Formula  Space group  Case  Method  Remark  Result  experiment
GaAlN2  P3m1  -  DFT-LDA  -  calculated smallest valence-to-conduction band gap at the same k-point 2.578 eV  -
tetragonal TiTaCN  P4/mmm, #123  -  AM05  doubtful: it includes the strain energy of another functional's geometry  E_f -1.20 eV atom⁻¹  -
trigonal InGaNAs  P3m1, #156  biaxially strained by -1% in the (11-20) plane  r2SCAN meta-GGA  -  density of states N(E) averaged over approximately EF ± 0.2 eV 0.073 states/eV per atom; E_strained − E_unstrained 2.237 meV atom⁻¹; average in-plane stress (tensile positive) -1.868 GPa  -
rhombohedral ZrSi7C8  R3m, #160  -  DFT (PBE)  -  conduction-band effective mass 0.86 mₑ  -
tetragonal BaMnIrAs2  I-4m2, #119  -  DFT (PBE)  -  E_f -0.60 eV atom⁻¹  -
Mo2GeSn  P3m1  -  DFT (PBE)  -  theoretical density 7.710 g/cm^3; mean nearest-neighbor separation 2.629 angstrom; a 4.123 angstrom; cell parameter along the c axis 5.607 angstrom; ⟨d⟩ from the Mo site to its 4 NNs 2.643 angstrom  -
rhombohedral Mg2Zn5O7  R3m, #160  -  DFT-LDA  -  V/N 11.6 A^3/atom  -
orthorhombic LaNiZn2  Cmmm, #65  +1.2% [010] uniaxial strain  DFT (PBE)  -  density of states N(E) averaged over approximately EF ± 0.2 eV 0.646 states/eV per atom  -
rhombohedral ZnSiN2  R3m, #160  -  PET-OMAD-S+D3(BJ) (machine-learned potential)  without LO-TO splitting  ω_max(Γ) 1028 cm^-1  -
orthorhombic MgAg2  Cmcm, #63  P = 8 GPa  DFT (PBEsol)  without LO-TO splitting  ω_max(Γ) 301 cm^-1  -
hexagonal TiNbCo6  P-6m2, #187  -  DFT (PBEsol)  doubtful  E_f -0.19 eV atom⁻¹  -
FeB-type YPt  -  +1.2% [001] uniaxial strain  PET-MAD-S 1.6 (machine-learned potential)  -  V/N 22.1 A^3/atom  -
orthorhombic Fe2AsSb  Amm2, #38  -  r2SCAN meta-GGA  -  total magnetic moment per atom 0.97 μB/atom  -
SnZn3Se4  P4/mmm  -  LAK  doubtful  density of states N(E) averaged over approximately EF ± 0.2 eV 0.166 states/eV per atom  -
MgGeSn2O6  R3  -  MACE-MPA-0 (machine-learned potential)  -  elastic stiffness coefficient c44 41.60 GPa; Voigt-Reuss-Hill Poisson ratio ν_VRH 0.351; polycrystalline longitudinal sound velocity 5.675 km/s; shear sound speed (polycrystalline) 2.721 km/s; elastic-constant Debye temperature TD 390.9 K  -
orthorhombic SnGeSi2O8  Pmmm, #47  -  RPBE  -  conduction-band effective mass 0.28 mₑ  -
AuZn2Sn2  Ccc2  +1.5% uniaxial strain along [010]  DFT (PBE)  -  longest Au bond length in the first coordination shell 2.888 angstrom; mean transverse strain ε_trans -0.557 %  -
trigonal GeSi7C8  P3m1, #156  +1% [0001] uniaxial strain  GFN1-xTB (tight binding)  -  hole effective mass (harmonic mean over directions) 0.980 mₑ; E_strained − E_unstrained 1.450 meV atom⁻¹; σ (uniaxial, tension positive) 4.060 GPa  -
tetragonal TiCu  P4/nmm, #129  biaxially strained by -3% in the (001) plane  EAM (force field)  without LO-TO splitting  ω_max(Γ) 279 cm^-1  -
orthorhombic CrNO4  Cmcm, #63  -  r2SCAN meta-GGA  -  calculated band-gap energy 0.00 eV  -
tetragonal ZnAu2Sb2  I4/mmm, #139  -  DFT (PBE)  -  V/N 23.5 A^3/atom  -
tetragonal MgF2  -  -  DFT (PBEsol)  -  compression modulus 98 GPa  bulk modulus = 105.1 GPa (Brillouin scattering at room temperature)
HfFe6Ge6-type LuMn6Sn6  -  -  DFT (PBE)  -  density of states N(E) averaged over approximately EF ± 0.4 eV 0.514 states/eV per atom; spin polarization near EF -19.52 %; maximum spin magnetic moment on a single atom 2.285 μB  ordered moment = 2.14 μB (for Mn, 2 K, neutron diffraction)
rhombohedral In2SeS  R3m, #160  -  r²SCAN+D3(BJ)  doubtful: it includes the strain energy of another functional's geometry  E_f -0.71 eV atom⁻¹  -
orthorhombic Na3AgS2  Ibam, #72  (001) biaxial strain, ε∥ = +1%, ε⊥ = 0  DFT (PBEsol)  -  static dielectric constant 7.2  -
hexagonal NbVN2  P-6, #174  biaxially strained by +1.5% in the (0001) plane  r2SCAN meta-GGA  -  density of states N(E) averaged over approximately EF ± 0.4 eV 0.157 states/eV per atom; E_strained − E_unstrained 10.10 meV atom⁻¹; average in-plane stress (tensile positive) 10.96 GPa  -
orthorhombic Zr2CN  Fmmm, #69  -  PET-OMat-S (machine-learned potential)  -  V/N 12.6 A^3/atom  -
monoclinic Cd4Hg2SeSTe4  C2, #5  -  r2SCAN meta-GGA  -  a 6.412 angstrom; unit cell dimension b 19.01 angstrom; cell parameter along the c axis 6.412 angstrom; theoretical density 6.255 g/cm^3; mean nearest-neighbor separation 2.719 angstrom; angle between the a and c axes of the conventional cell 90.01 deg  -
rhombohedral LiSbO2  R-3m, #166  -  PBE+D3(BJ)  -  V/N 12.7 A^3/atom  -
Al2S3  R-3c  +1% biaxial strain in the (0001) plane  DFT (PBE)  -  minimum optical phonon frequency ω_min at the Γ point (imaginary modes negative) 162.6 cm^-1  -
tetragonal CoPtAl2  P4/mmm, #123  -  SevenNet-0 (machine-learned potential)  -  Voigt–Reuss–Hill shear modulus 35.62 GPa; VRH Young's modulus 99.83 GPa; elastic stiffness coefficient c11 180.8 GPa; elastic stiffness coefficient c12 151.5 GPa; elastic stiffness coefficient c13 164.6 GPa; elastic stiffness coefficient c33 218.2 GPa  -
GaAlPSb  I212121  +5.4% shear strain between [100] and [001]  PBE0@PBE  -  calculated band-gap energy 1.51 eV  -